Calculated properties

Task: estimate the HSEsol result for SrAg2Pb2 (P4/nmm).
Answer: average volume per atom 27 Å3/atom

Q: What does MACE-MPA-0 (machine-learned potential) give for Ir12Co2Ni (I4/m) (-0.8% (001) biaxial strain)?
A: The average volume per atom is 14 Å3/atom.

Task: estimate the rSCAN result for antifluorite Mg2Ge (Fm-3m).
Answer: average volume per atom 22 Å3/atom

Task: estimate the r²SCAN result for Nb4RuAlC2 (P-6m2).
Answer: average volume per atom 14 Å3/atom

Q: What does r²SCAN give for Ru2NiSn (P4/mmm)?
A: The average volume per atom is 14 Å3/atom.

Task: estimate the PBEsol result for Ag2AlGaO4 (R-3m).
Answer: average volume per atom 11 Å3/atom

Task: estimate the HSE06 result for Ni2Si (Pnma) (-2.25% biaxial strain in the (100) plane).
Answer: average volume per atom 11 Å3/atom
In the lab, unstrained Ni2Si (Pnma) shows a volume of 10.87 Å³/atom (diffraction).

Task: estimate the PET-MAD-S 1.6 (machine-learned potential) result for Sr2GeF8 (C2/m).
Answer: average volume per atom 15 Å3/atom

Q: What does MACE-MPA-0 (machine-learned potential) give for Ni4AgPdSn8 (C2/m) (-2% (001) biaxial strain)?
A: The average volume per atom is 20 Å3/atom.

Task: estimate the r²SCAN result for Sn3Si3N8 (C2) (+1.5% uniaxial strain along [001]).
Answer: average volume per atom 12 Å3/atom

Task: estimate the PET-OMat-S (machine-learned potential) result for CaScAl6 (P4/mmm).
Answer: average volume per atom 19 Å3/atom

Q: What does LDA give for 3R-TaSe2 (R3m) (pressurized to 4 GPa)?
A: The average volume per atom is 19 Å3/atom.
In experiments on TaSe2 (P63/mmc) at ambient pressure, the volume is 21.75 Å³/atom (diffraction).

Q: What does N12 give for CuCd2InS4 (Cm)?
A: The average volume per atom is 23 Å3/atom.

Q: What does MACE-MPA-0 (machine-learned potential) give for BaZrPI (R3m)?
A: The average volume per atom is 30 Å3/atom.

Q: What does PBEsol give for Ca2Rh3Pt (R-3m) (at 7.5 GPa)?
A: The average volume per atom is 17 Å3/atom.

Task: estimate the PBEsol result for Cu2ZnSnS4 (Pmn21) (at 8 GPa).
Answer: average volume per atom 18 Å3/atom
Experimentally, Cu2ZnSnS4 (I-4) at ambient pressure has a volume of 20.02 Å³/atom (293 K, diffraction).

Task: estimate the PBEsol result for Al3Se2S (Immm).
Answer: average volume per atom 19 Å3/atom

Q: What does r²SCAN give for MgIrRhAl (F-43m) (+1% (001) biaxial strain)?
A: The average volume per atom is 14 Å3/atom.

Task: estimate the HSE06+D3 result for Xe (P63/mmc).
Answer: average volume per atom 72 Å3/atom

Q: What does SevenNet-0 (machine-learned potential) give for EuZnSbF (P4/nmm)?
A: The average volume per atom is 22 Å3/atom.

Q: What does PBEsol give for Ti4AlC2Se (P-6m2)?
A: The average volume per atom is 13 Å3/atom.

Q: What does MACE-MPA-0 (machine-learned potential) give for Co3AlCu2 (Amm2)?
A: The average volume per atom is 12 Å3/atom.

Q: What does PBEsol give for Co2HfSi2 (I4/mmm)?
A: The average volume per atom is 13 Å3/atom.

Task: estimate the PET-OMat-S (machine-learned potential) result for La2Zr2O7 (Fd-3m) (+2.4% biaxial strain in the (111) plane).
Answer: average volume per atom 15 Å3/atom
In experiments on unstrained La2Zr2O7 (Fd-3m), the volume is 14.26 Å³/atom (diffraction).